Computed values

| Compound | Symmetry | Case | Functional | Remark | Average volume per atom [Å3/atom] | observed |
|---|---|---|---|---|---|---|
| Ni2Al3 | I4/mmm | - | N12 | - | 12.2 | - |
| Cr2NbVO8 | Pmmm | - | PBEsol | - | 10.1 | - |
| Ta4N5 | I4/m | - | PET-OMAD-S (machine-learned potential) | - | 11.0 | - |
| Ti5Ge3C | P63/mcm | - | MACE-MPA-0 (machine-learned potential) | - | 14.5 | - |
| Cu2Al2Se3Te | Pm | - | rev-vdW-DF2 | - | 23.8 | - |
| In4Ga3P5As2 | R3m | - | PBEsol | - | 19.3 | - |
| aluminium phosphide | P63/mmc | - | LDA | - | 19.0 | - |
| W2Mo2NbCrC6 | Cm | under biaxial strain of -1.2% in the (001) plane | PBEsol | - | 9.9 | - |
| BaAg2SnSe3Te | P1 | - | HSE06 | - | 30.3 | - |
| ordered Mg0.5Zn0.5S0.5Se0.5 | P2/m | - | HSE06 | - | 18.3 | - |
| Ag3P11 | Cm | under an applied pressure of 4.5 GPa | r2SCAN | - | 19.1 | Ag3P11 (Cm) at ambient pressure: volume = 20.31 Å³/atom (diffraction) |
| Ti6ZnBi2 | P-62m | - | r2SCAN | - | 18.9 | - |
| Co2PtPd | Pmmm | - | LDA | - | 12.5 | - |
| FeMg6Ge2 | P-62m | under biaxial strain of -1.5% in the (11-20) plane | r2SCAN | - | 18.3 | - |
| Bi6Se4S2Te3 | Cm | - | GFN1-xTB (tight binding) | - | 26.3 | - |
| ordered Sn0.5Ge0.5Bi2Te4 | C2/m | - | r2SCAN+rVV10 | - | 33.4 | - |
| ordered AlGaS2.5Se0.5 | C2 | under biaxial strain of -0.75% in the (001) plane | HSE06 | - | 17.9 | - |
| Sc4TiCd5 | P4/mmm | - | r2SCAN | doubtful | 21.2 | - |
| Rb2SnClBr5 | I4mm | - | PET-OMAD-S (machine-learned potential) | - | 32.7 | - |
| C4H8N2O2Se | P-1 | - | r2SCAN+D3(BJ) | - | 9.6 | - |
| B2S2O9 | C2 | under biaxial strain of +0.5% in the (001) plane | rev-vdW-DF2 | - | 10.8 | - |
| BaSrCdLaTe4 | P2/m | - | HSE06 | - | 36.1 | - |
| C3H12GaN | R3m | - | BEEF-vdW | - | 10.5 | volume = 9.78 Å³/atom (150 K, diffraction) |
| BeCdZnSe3 | Imm2 | -3.6% uniaxial strain along [010] | r2SCAN | - | 22.2 | - |